Computed values

Q: What does GGA-PBE give for the Fe-Co-Ni compound Fe₃Co₂Ni (Cmmm) (uniaxial [010] strain of -1.5%)?
A: The magnetic moment per atom is 2.0 μ_B/atom.

As measured, AgZn (Pm-3m) has a volume of 15.72 Å³/atom (diffraction).
Q: What does LDA give for B2 AgZn?
A: The mean atomic volume is 15 Å^3/atom.